DFT results

compound; space group; case; measured; method; remark; result
CdZn2O3; Cc; -; -; HISS; -; calculated Eg^dir 2.580 eV
Mg2ZnTe3; Cc; -; -; HSEsol; -; calculated Eg^dir 2.752 eV
RaAgSF; P4/nmm; (100) surface, 8.6 Å film; -; revTPSS; -; calculated Eg^dir 1.621 eV
RbCaCl3 (101) surface; P4/mbm; 6.5 Å thick; -; DFT-HSE06; -; calculated Eg^dir 5.623 eV
Cs2OsO2F4 (010) surface; C2/m; 9.5 Å thick; -; HSEsol+SOC; -; calculated Eg^dir 2.616 eV
MgCdSeTe (11-20) surface; R3m; 4.4 Å thick; -; DFT-PBEsol; -; calculated Eg^dir 2.474 eV
NaLaSe2 (11-20) surface; R-3m; 13.0 Å thick; -; DFT-HSE06; -; calculated Eg^dir 2.718 eV
Sr5CaO6; C2/m; -; -; DFT-r2SCAN; -; calculated Eg^dir 3.921 eV
wolframite-type MgMoO4; P2/c; (010) surface, 17.1 Å film; MgMoO4 (C2/m): optical gap 4.97 eV (the energy at which the edge's Urbach tails converge, from 100 to 500 K, by optical absorption, on a single crystal); HISS; -; calculated Eg^dir 4.910 eV
YCuS2; Pnma; (100) surface, 19.9 Å film; -; DFT-r2SCAN; -; calculated Eg^dir 2.039 eV
Tl2Se3 (010) surface; C2/c; 6.3 Å thick; -; WC; -; calculated Eg^dir 0.725 eV
PbSnSe2 (101) surface; P4/nmm; 8.0 Å thick; -; DFT-HSE06; -; calculated Eg^dir 1.303 eV
Hf2S3Se; Pm; two-dimensional (2D) nanosheet, 4-layer; -; HSE06+D3; -; calculated Eg^dir 1.663 eV
MgZn2S3; Cmc21; -; -; PBEsol+U; -; calculated Eg^dir 2.676 eV
In3Ga2PSb4 (11-20) surface; R3m; 8.8 Å thick; -; HSEsol; -; calculated Eg^dir 1.289 eV
AlSiP3 (100) surface; Pnma; 11.7 Å thick; -; HSEsol; doubtful: the cells may differ in a second way, such as a distortion that only some of them made, so their differences needn't come from the stated change; calculated Eg^dir 1.017 eV
TcP3 (010) surface; Pnma; 4.6 Å thick; -; DFT-HSE06; -; calculated Eg^dir 0.909 eV
SbAt3; R-3; two-dimensional (2D) nanosheet, 3-layer; -; HSE06+D3(BJ); -; calculated Eg^dir 2.000 eV
Bi5SbS3Te6; Cm; -; -; HSE06+D3(BJ); -; "calculated Eg^dir 0.847 eV; mh* (harmonic average over directions) 0.564 m_0"
KBr3 (110) surface; P-1; 10.9 Å thick; -; DFT-HSE06; -; calculated Eg^dir 2.860 eV
BaBi2O4; C2/m; sheet, 2 layers; -; HSE06+D3(BJ); -; calculated Eg^dir 3.852 eV
Li5CuO4; -; (100) thin film, ~10 Å thick, indexed on the ordered crystal's axes, outermost Li replaced by K; -; DFT-PBEsol; doubtful; calculated Eg^dir 0.616 eV
BaBi2F12; P-1; sheet, 1 layer; -; r²SCAN+D4; -; calculated Eg^dir 3.803 eV
KAgF6 (11-20) surface; R-3m; 7.7 Å thick; -; GW (G0W0 from r²SCAN); -; calculated Eg^dir 6.329 eV